Calculations on gray antimony (Sb) (at 4 GPa) with DFT (PBE) (remark: doubtful) yield a mean density of states in a window of roughly ±0.2 eV centred on E_F of 0.113 states/eV per atom.
With DFT (PBE), we obtain for Ge3Si13 (Cm) (+0.8% biaxial strain in the (001) plane) an electron band mass of 0.28 m₀.
Calculations on BaSrRu2O6 (Amm2) (+1.2% biaxial strain in the (001) plane) with MACE-MPA-0 (machine-learned potential) yield an energy relative to the unstrained structure of 2.982 meV/atom and a ⟨σ_∥⟩ (tension positive) of 3.016 GPa.
With DFT (PBEsol), we obtain for NbMnB4 (Pmmm) (+3% uniaxial strain along [010]) a magnetization M of 0.0 Bohr magnetons per atom.
With RPBE, we obtain for a two-dimensional crystal of VPbPCl (remark: doubtful) a workfunction of 3.7 eV.
With r2SCAN+rVV10, we obtain for CdIn2GeO4 (P-3m1) a mean atomic volume of 15 Å3/atom.
Calculations on Co2GaAl (P4/mmm) (-0.8% biaxial strain in the (100) plane) with optB88-vdW (remark: without LO-TO splitting) yield a top zone-centre optical mode of 347 cm-1.
With HSE06 hybrid DFT, we obtain for cubic LaAlO3 (Pm-3m) (-3% uniaxial strain along [110]) a calculated minimum direct band gap of 4.682 eV. In the lab, unstrained LaAlO3 (R-3c) shows a band gap of 5.6 eV (single crystal, optical measurement).
Calculations on V6W6Fe (R-3m) with DFT (PBE) yield a maximum local spin moment of 1.120 μ_B.
With DFT (PBE), we obtain for tetragonal barium titanium oxide (P4mm) (-0.5% uniaxial strain along [001]) (remark: without LO-TO splitting) a top zone-centre optical mode of 551 cm-1. As measured, unstrained BaTiO3 (P4mm) has a highest zone-centre phonon of 515 cm⁻¹ (single crystal, Raman).
With DFT (PBE), we obtain for orthorhombic perovskite rubidium niobate (-1% biaxial strain in the (001) plane) a calculated band-gap energy of 2.1 eV.
With MACE-MPA-0 (machine-learned potential), we obtain for Ni6InAs (P4/mmm) (-0.5% biaxial strain in the (001) plane) a mean atomic volume of 12 Å3/atom.